MnP2O6 (C2/c): calculated and measured properties

Volume: expt.: 12.59 Å³/atom (diffraction) | calculated: r2SCAN+U 12.71 Å³/atom